optB88-vdW gives L12 VRh3 (+2.4% [001] uniaxial strain) a V/N of 13.8 Å³ per atom. Experiment gives unstrained VRh3 (Pm-3m) a volume of 13.55 Å³/atom (diffraction). BEEF-vdW gives CuAgHgSnS4 (I-4) (biaxially strained by +2.25% in the (001) plane) a V/N of 24.6 Å³ per atom. SOGGA11 gives Ag2ZnIn (I-4m2) a V/N of 19.2 Å³ per atom. DFT (LDA) predicts that BeCd2HgTe4 (I-42m) has a V/N of 29.8 Å³ per atom. SCAN gives ZrAu2Al (Fm-3m) a V/N of 17.6 Å³ per atom. PET-OMAD-S (machine-learned potential) gives γ-Ge3N4 (Fd-3m) (-2% uniaxial strain along [001]) a V/N of 9.9 Å³ per atom. hybrid DFT (HSE06) gives CoPd3Ni4 (P4/mmm) (remark: doubtful: the cell isn't fully relaxed) a V/N of 13.3 Å³ per atom. BLYP+D3 gives GaAlB3N5 (R3m) (20 GPa) a V/N of 7.6 Å³ per atom.